Task: estimate the LDA result for AuSbSe₂ (No. 156).
Answer: volume per atom 28 Å^3/atom

Task: estimate the PW91 result for fluorite-type CoSi₂ (No. 225).
Answer: bulk modulus B0 180 GPa
In the lab, CoSi2 (Fm-3m) shows a bulk modulus of 158 GPa (298 K, 660 A film on Si(100), from fitted C11 and C12, Brillouin scattering).

Q: What does PET-MAD-S 1.6 (machine-learned potential) give for NbCaO₃ (No. 221) (at 20 GPa)?
A: The volume per atom is 12 Å^3/atom.

Q: What does PBEsol give for hexagonal close-packed Mo (at 6 GPa)?
A: The theoretical bandgap is 0.0 eV.
Measurements on Mo (Im-3m) at ambient pressure find a band gap of 0 eV (a metal, no gap).